Simulation summary

HfMoN2 in No. 187; PET-OMAD-S (machine-learned potential); isotropic shear modulus μ (Hill approximation): 125.2 GPa; Young's modulus E in the Hill approximation: 327.5 GPa; elastic tensor component C11: 439.1 GPa; elastic tensor component C12: 194.9 GPa; elastic tensor component C13: 209.4 GPa; elastic tensor component C33: 459.1 GPa
In2SbAs in P-4m2; PET-OMAD-S (machine-learned potential); isotropic shear modulus μ (Hill approximation): 21.58 GPa; Young's modulus E in the Hill approximation: 55.80 GPa; ω_max(Γ) of the simulation cell: 198.5 cm^-1; enthalpy of mixing ΔH_mix from the F-43m end members InAs and InSb: 17.36 meV per atom; Poisson's ratio from the Hill-averaged bulk and shear moduli: 0.293; longitudinal wave speed cL in a polycrystal: 3.614 km s⁻¹
AlBNP in No. 156; PET-OMAD-S (machine-learned potential); isotropic shear modulus μ (Hill approximation): 101.2 GPa; Young's modulus E in the Hill approximation: 252.5 GPa; elastic tensor component C11: 333.2 GPa; elastic tensor component C12: 90.87 GPa; elastic tensor component C13: 66.10 GPa; elastic tensor component C33: 384.7 GPa
defect chalcopyrite CdGa2S4 in No. 82; PBEsol; isotropic shear modulus μ (Hill approximation): 22.81 GPa; Young's modulus E in the Hill approximation: 57.78 GPa; elastic tensor component C11: 60.14 GPa; elastic tensor component C12: 27.10 GPa; elastic tensor component C13: 34.66 GPa; elastic tensor component C33: 58.58 GPa
Nb2FeRuSb2 in No. 115; PBEsol; isotropic shear modulus μ (Hill approximation): 77.43 GPa; Young's modulus E in the Hill approximation: 203.8 GPa; ω_max(Γ) of the simulation cell: 300.6 cm^-1; enthalpy of mixing ΔH_mix from the F-43m end members NbFeSb and NbRuSb: 15.17 meV per atom; Poisson's ratio from the Hill-averaged bulk and shear moduli: 0.316; longitudinal wave speed cL in a polycrystal: 5.663 km s⁻¹
Ni3RhAl4 in Im-3m; PET-OMAD-S (machine-learned potential); isotropic shear modulus μ (Hill approximation): 48.29 GPa; Young's modulus E in the Hill approximation: 132.1 GPa; ω_max(Γ) of the simulation cell: 373.6 cm^-1; enthalpy of mixing ΔH_mix from the Pm-3m end members NiAl and RhAl: 24.04 meV per atom; Poisson's ratio from the Hill-averaged bulk and shear moduli: 0.367
TaWMoP3 in No. 156; PET-OMat-S (machine-learned potential); isotropic shear modulus μ (Hill approximation): 136.9 GPa; Young's modulus E in the Hill approximation: 338.1 GPa; elastic tensor component C11: 324.4 GPa; elastic tensor component C12: 117.5 GPa; elastic tensor component C13: 145.6 GPa; elastic tensor component C33: 489.6 GPa
NbTa2CN2 in No. 187; PET-OMat-S (machine-learned potential); isotropic shear modulus μ (Hill approximation): 195.2 GPa; Young's modulus E in the Hill approximation: 484.4 GPa; elastic tensor component C11: 558.1 GPa; elastic tensor component C12: 166.1 GPa; elastic tensor component C13: 163.1 GPa; elastic tensor component C33: 723.4 GPa
Ti2MoCN2 in No. 156; PET-OMat-S (machine-learned potential); isotropic shear modulus μ (Hill approximation): 130.3 GPa; Young's modulus E in the Hill approximation: 336.5 GPa; elastic tensor component C11: 451.9 GPa; elastic tensor component C12: 160.0 GPa; elastic tensor component C13: 194.0 GPa; elastic tensor component C33: 415.4 GPa
ZrTaSi in Ima2; MACE-MPA-0 (machine-learned potential); isotropic shear modulus μ (Hill approximation): 87.53 GPa; Young's modulus E in the Hill approximation: 222.3 GPa; Poisson's ratio from the Hill-averaged bulk and shear moduli: 0.270; longitudinal wave speed cL in a polycrystal: 5.446 km s⁻¹; transverse sound velocity vt of the polycrystalline aggregate: 3.057 km s⁻¹; elastic-constant Debye temperature TD: 388.3 K
Hg4Te3S in No. 215; PBE; isotropic shear modulus μ (Hill approximation): 11.94 GPa; Young's modulus E in the Hill approximation: 32.40 GPa; ω_max(Γ) of the simulation cell: 199.0 cm^-1; enthalpy of mixing ΔH_mix from the F-43m end members HgTe and HgS: 21.11 meV per atom; Poisson's ratio from the Hill-averaged bulk and shear moduli: 0.357; longitudinal wave speed cL in a polycrystal: 2.692 km s⁻¹
hexagonal diamond Si, +1.5% uniaxial strain parallel to [11-20]; PBEsol; isotropic shear modulus μ (Hill approximation): 60.20 GPa; Young's modulus E in the Hill approximation: 147.8 GPa; energy difference ΔE with respect to the unstrained lattice: 2.275 meV per atom; uniaxial normal stress (compression negative): 2.423 GPa; Poisson's ratio from the Hill-averaged bulk and shear moduli: 0.228; longitudinal wave speed cL in a polycrystal: 8.598 km s⁻¹ [measured: unstrained Si (Fd-3m): Young's modulus 160 GPa (300 K, nominal value), Poisson's ratio 0.22 (polycrystal, polysilicon), longitudinal speed of sound 8.929 km/s (298 K, quasi-isotropic); unstrained Si (phase not stated): shear modulus 66.5 GPa (isotropic average)]
B2NP in No. 156; PBEsol; isotropic shear modulus μ (Hill approximation): 192.6 GPa; Young's modulus E in the Hill approximation: 449.2 GPa; elastic tensor component C11: 468.7 GPa; elastic tensor component C12: 93.29 GPa; elastic tensor component C13: 61.42 GPa; elastic tensor component C33: 664.0 GPa
TaSb2 in No. 12; PET-OMAD-S (machine-learned potential); isotropic shear modulus μ (Hill approximation): 72.46 GPa; Young's modulus E in the Hill approximation: 177.7 GPa; Poisson's ratio from the Hill-averaged bulk and shear moduli: 0.226; longitudinal wave speed cL in a polycrystal: 4.394 km s⁻¹; transverse sound velocity vt of the polycrystalline aggregate: 2.613 km s⁻¹; elastic-constant Debye temperature TD: 306.8 K
KCl; PBE; isotropic shear modulus μ (Hill approximation): 9.46 GPa; Young's modulus E in the Hill approximation: 23.92 GPa; elastic tensor component C11: 37.99 GPa; elastic tensor component C12: 6.35 GPa; elastic tensor component C44: 6.62 GPa; Poisson's ratio from the Hill-averaged bulk and shear moduli: 0.264 [measured: shear modulus 9.3 GPa, Young's modulus 25 GPa (cubic, 293 K, polycrystal average from single-crystal data), C11 40.5 GPa (298 K, isothermal), C12 6.6 GPa (single crystal, 300 K, adiabatic), C44 6.25 GPa (single crystal, 293 K, ultrasonic), Poisson's ratio 0.29 (rocksalt)]
B1 ZnO; PBEsol; isotropic shear modulus μ (Hill approximation): 69.26 GPa; Young's modulus E in the Hill approximation: 185.0 GPa; total energy per atom referenced to the wurtzite (B4) structure: 110.2 meV per atom; Poisson's ratio from the Hill-averaged bulk and shear moduli: 0.335; longitudinal wave speed cL in a polycrystal: 6.354 km s⁻¹ [measured: ZnO (P63mc): shear modulus 44.2 GPa; ZnO (wurtzite, P63mc): Young's modulus 124 GPa (Voigt average from measured single-crystal stiffnesses), Poisson's ratio 0.353 (single crystal, 298 K, Hill average from single-crystal constants, ultrasonic pulse); ZnO (zincite, P63mc): longitudinal speed of sound 6.4 km/s]
fcc ScH2; PET-OMAD-S (machine-learned potential); isotropic shear modulus μ (Hill approximation): 58.30 GPa; Young's modulus E in the Hill approximation: 145.3 GPa; elastic tensor component C11: 154.6 GPa; elastic tensor component C12: 66.16 GPa; elastic tensor component C44: 70.17 GPa; Poisson's ratio from the Hill-averaged bulk and shear moduli: 0.247
rock-salt SnTe in No. 225; PBEsol; isotropic shear modulus μ (Hill approximation): 30.54 GPa; Young's modulus E in the Hill approximation: 75.57 GPa; elastic tensor component C11: 137.3 GPa; elastic tensor component C12: 3.18 GPa; elastic tensor component C44: 16.90 GPa; Poisson's ratio from the Hill-averaged bulk and shear moduli: 0.237 [measured: shear modulus 19.7 GPa (ultrasonic pulse echo), Young's modulus 51.2 GPa (ultrasonic pulse echo), C11 109.3 GPa (cubic, 293 K), C12 7.5 GPa (298 K), C44 11.72 GPa (298 K), Poisson's ratio 0.267 (isotropic average of measured elastic constants)]
BGaP2 in No. 115; PBEsol; isotropic shear modulus μ (Hill approximation): 83.85 GPa; Young's modulus E in the Hill approximation: 203.4 GPa; elastic tensor component C11: 235.6 GPa; elastic tensor component C12: 35.16 GPa; elastic tensor component C13: 73.40 GPa
Ti3Ta3Al2 in No. 155; PET-OMat-S (machine-learned potential); isotropic shear modulus μ (Hill approximation): 44.75 GPa; Young's modulus E in the Hill approximation: 121.2 GPa; elastic tensor component C11: 198.0 GPa; elastic tensor component C12: 104.7 GPa; elastic tensor component C13: 117.0 GPa; elastic tensor component C33: 174.7 GPa
HfZr2C2N in P3m1; PET-OMAD-S (machine-learned potential); isotropic shear modulus μ (Hill approximation): 158.7 GPa; Young's modulus E in the Hill approximation: 386.9 GPa; elastic tensor component C11: 433.5 GPa; elastic tensor component C12: 120.2 GPa; elastic tensor component C13: 138.4 GPa; elastic tensor component C33: 406.8 GPa
rock-salt CaTe in Fm-3m; PET-OMAD-S (machine-learned potential); isotropic shear modulus μ (Hill approximation): 25.65 GPa; Young's modulus E in the Hill approximation: 63.93 GPa; elastic tensor component C11: 95.42 GPa; elastic tensor component C12: 15.30 GPa; elastic tensor component C44: 18.88 GPa; ω_max(Γ) of the simulation cell: 176.1 cm^-1
KTaO3 in No. 221, at 2 gigapascals; PET-OMAD-S (machine-learned potential); isotropic shear modulus μ (Hill approximation): 122.7 GPa; Young's modulus E in the Hill approximation: 306.0 GPa; elastic tensor component C11: 448.3 GPa; elastic tensor component C12: 78.08 GPa; elastic tensor component C44: 92.64 GPa; Poisson's ratio from the Hill-averaged bulk and shear moduli: 0.247 [measured: KTaO3 (Pm-3m) at ambient pressure: shear modulus 124 GPa, Young's modulus 316 GPa, C44 109 GPa (at room temperature), Poisson's ratio 0.27; KTaO3 (cubic perovskite, Pm-3m) at ambient pressure: C11 434.4 GPa (single crystal, Brillouin scattering); KTaO3 (cubic, Pm-3m) at ambient pressure: C12 103 GPa (single crystal, 298 K)]
CsNa3F4 in No. 221; PBEsol; isotropic shear modulus μ (Hill approximation): 17.24 GPa; Young's modulus E in the Hill approximation: 44.34 GPa; ω_max(Γ) of the simulation cell: 338.6 cm^-1; Poisson's ratio from the Hill-averaged bulk and shear moduli: 0.286; longitudinal wave speed cL in a polycrystal: 4.246 km s⁻¹; transverse sound velocity vt of the polycrystalline aggregate: 2.324 km s⁻¹